DFT results

[r2SCAN meta-GGA] hafnium germanate (C2/c): lattice constant a = 6.854 Å, lattice constant b = 10.48 Å, lattice constant c = 4.847 Å
[r2SCAN meta-GGA] Zr4N3 (Cmmm): lattice constant a = 6.479 Å, lattice constant b = 9.164 Å, lattice constant c = 3.266 Å, density = 6.970 g/cm³, mean distance to the nearest neighbour = 2.264 Å, mean distance from N to its 6 nearest neighbours = 2.283 Å
[r2SCAN meta-GGA] Ru6CaP4 (P-6m2): lattice constant a = 6.946 Å, lattice constant c = 3.663 Å
[r2SCAN meta-GGA] Al2Ta3C (P4132), Sn_Al, 1 in 8: lattice constant a = 7.086 Å, mean distance from the doped site to its 12 nearest neighbours = 2.917 Å, change in volume per atom = 1.145 %
[HSE06 hybrid DFT] PbCsCO3F (P-6m2): lattice constant a = 5.442 Å, lattice constant c = 5.005 Å; vs measured: a = 5.389, c = 5.107 Å
[r2SCAN meta-GGA] Rh7Ti (Fm-3m): lattice constant a = 7.617 Å
[r2SCAN meta-GGA] chalcopyrite-type CuPN2, Te_Cu, 1 in 8: lattice constant a = 4.609 Å, lattice constant c = 7.649 Å, mean distance from the doped site to its 4 nearest neighbours = 2.370 Å, change in volume per atom = 6.139 %
[r2SCAN meta-GGA] Cu2ZnSnS4 (I-42m), Cd substituting for Cu, 1 in 10: lattice constant a = 5.458 Å, lattice constant c = 10.92 Å, mean distance from the doped site to its 4 nearest neighbours = 2.520 Å, change in volume per atom = 2.635 %
[HSE06 hybrid DFT] CdGe2O5 (P-1): lattice constant a = 5.367 Å, lattice constant b = 5.531 Å, lattice constant c = 6.959 Å, density = 6.194 g/cm³, mean distance to the nearest neighbour = 1.829 Å, shortest distance between two atoms = 1.745 Å
[r2SCAN meta-GGA] CuK2P (Cmcm): lattice constant a = 9.849 Å, lattice constant b = 7.406 Å, lattice constant c = 5.706 Å
[GGA-PBEsol] BiY2O2 (I4/mmm): lattice constant a = 3.836 Å, lattice constant c = 13.35 Å; vs measured: a = 3.873, c = 13.25 Å (ThCr2Si2 type, polycrystal, as-synthesized sample A, powder XRD Rietveld)
[r2SCAN meta-GGA] gamma-Nb4N3 (I4/mmm), Ta_Nb (5-fold site), 1 in 20: lattice constant a = 4.393 Å, lattice constant c = 8.621 Å, mean distance from the doped site to its 5 nearest neighbours = 2.179 Å, change in volume per atom = -0.059 %